Crystal & Method & Volume per atom [A^3/atom] & expt. \\
\hline
CsCl-type TlCl & PBE & 29.6 & volume = 29.68 Å³/atom (diffraction) \\